DFT results

hexagonal Th$_5$Ge$_3$ (P6$_3$/mcm) by DFT (r2SCAN) → density 10.29 g/cm³, energy above competing phases 58 meV/atom, cohesive energy 5.82 eV/atom, states at Fermi level 0.56 per eV per atom
rhombohedral TlYS$_2$ (R-3m) by DFT (r2SCAN) → net magnetic moment 0.00 μB per atom
orthorhombic SrSn$_4$ (Cmcm) by DFT (r2SCAN) → volume 29.0 Å³ per atom [measured: volume = 28.32 Å³/atom (293 K, diffraction)]
BaB3O5(OH) (P21) by hybrid DFT (HSE06) → calculated band gap 6.90 eV
LiRh6BeP3 (P-6m2) by DFT (r2SCAN) → density 8.31 g/cm³, energy above competing phases 95 meV/atom, cohesive energy 5.10 eV/atom, states at Fermi level 0.42 per eV per atom
CaNiPdP2 (I-4m2) by phonons alone in r2SCAN, at 300 K → mean free path of electrons at 300 K in r2SCAN 7.1 nm
ThTl3 (Pm-3m) by DFT (r2SCAN) → density 12.65 g/cm³, energy above competing phases -59 meV/atom, cohesive energy 3.28 eV/atom, states at Fermi level 0.65 per eV per atom [measured: density = 13.11 g/cm³ (L12, 298 K, X-ray powder diffraction)]
monoclinic AgAuCl$_4$ (C2/c) by r2SCAN+rVV10 → highest vibration at Γ, without the longitudinal shift 349 cm⁻¹, frequency of the strongest Raman line 327 cm⁻¹, scattering efficiency of the strongest Raman line above 50 cm⁻¹ 14939.2 10⁻⁹ per cm and steradian, scattering efficiency of all the Raman lines above 50 cm⁻¹, longitudinal ones aside 26950.6 10⁻⁹ per cm and steradian, share of the strongest Raman line in the area of all above 50 cm⁻¹, longitudinal ones aside 55 %